First-principles data

Crystal  Symmetry  Case  lab value  Functional  Remark  Result
CuYSrSe₃  Cmcm  -  -  r2SCAN+rVV10  -  hole mass (harmonic mean over directions) 0.505 m_e
RuPt  P4/mmm  +4.5% shear strain between [100] and [001]  -  DFT-PBEsol  -  lowest optical phonon at the zone centre (negative if imaginary) 146.9 cm⁻¹
ZnCdS₂  R3m  -2.4% strain along [0001], no Poisson relaxation  -  PBEsol+U  -  calculated band gap 1.43 eV
ZnCuHf₄N₂  P6̄m2  -  -  PET-MAD-S 1.6 (machine-learned potential)  -  shear modulus (Hill average) 77.26 GPa; Young's modulus (Hill average) 196.0 GPa; elastic constant C11 271.5 GPa; elastic constant C12 75.55 GPa; elastic constant C13 92.51 GPa; elastic constant C33 208.8 GPa
RhV₈  I4/mmm  under uniaxial strain of +1.2% in the [001] direction  -  PET-OMat-S (machine-learned potential)  -  lowest optical phonon at the zone centre (negative if imaginary) 141.5 cm⁻¹
ZrSc₂CaO₆  R3  +2.4% shear, axes [112̄0] and [0001]  -  DFT-PBEsol  without LO-TO splitting  highest zone-center phonon 652 cm-1
TaAgSe₃  Cmcm  -  -  DFT-r2SCAN  -  volume 21.4 Å³/atom
BiAl₄AsSb₂  R3m  -  -  DFT-PBEsol  without LO-TO splitting  highest zone-center phonon 348 cm-1
La2ZnTiO6  R-3  -  La2ZnTiO6 (P21/c): volume 12.33 Å³/atom (diffraction)  DFT-r2SCAN  -  volume 12.3 Å³/atom
Cd3ZnSe3Te  Pm  -0.8% biaxial strain in the (010) plane  -  Stillinger-Weber (force field)  without LO-TO splitting  highest zone-center phonon 304 cm-1
ZrSnNa₂Se₄  P2/m  -  -  DFT-PBEsol  -  volume 24.3 Å³/atom
zircon-type VScO₄  I4₁/amd  pressurized to 6 GPa  -  DFT (LDA)  -  static dielectric constant 14.7